Simulation summary

Compound, Space group, Case, Theory, Remark, Result, measured
Bi2W3O10(TeO3)2, C2/c, -, r2SCAN+rVV10, -, bulk modulus 70 GPa, -
EuZnGe, P63/mmc, -, r2SCAN+rVV10, -, net spin moment 2.34 μ_B/atom, "saturation moment per atom 2.333 μB (hexagonal ZrBeSi-type, single crystal, in a saturating field, 1.8 K, SQUID magnetometry)"
SrIn2S4, Pnma, (100) surface, r2SCAN+rVV10, -, ionization potential (IP) 4.95 eV, -
scheelite-type PbWO4, I41/a, -, HSE06, -, computed direct band gap 4.55 eV, optical gap 4.2 eV (room-temperature reflectance maximum)
Li-Ba-Ag compound Li3BaAg, P21/m, -, r2SCAN+rVV10, -, V/N 27.3 Å^3/atom, -
Zr3SnO8 (zirconium tin oxide), P-43m, (111) face, r²SCAN, with the H2O and NH3 split, E_ads(H2O) − E_ads(NH3) on a metal or metalloid ion -0.27 eV, -
BaP2Si, C2/c, "gap: HSE06, wavelength: 589, thickness: 500", "r2SCAN with independent particles and HSE06's gap, where absorption reaches 1 per μm", 0.76 eV above the gap, photon energy at α = 1 × 10⁴ cm⁻¹ 2.19 eV, -
AsSc5Se5, C2/m, -, r²SCAN, -, V/N 21.9 Å^3/atom, -
perovskite bismuth indate, Pna21, -, r2SCANh, -, computed bandgap 4.19 eV, -
orthorhombic perovskite calcium titanate(001), -, -, "the study of a molecule's splitting in DFT (r2SCAN, on a path from the gas that only a learned potential relaxed)", on (001), activation barrier E_a for dissociating gaseous H2O on the surface with the exchange-correlation functional employed 0.00 eV, -
TlNiF6 (thallium nickel fluoride), R-3, -, r2SCAN+rVV10, -, E_f -1.96 eV per atom, -
Pt2NiGe, Fmmm, "(101) surface, no spin", r²SCAN, -, specific surface energy 1.67 J/m^2, -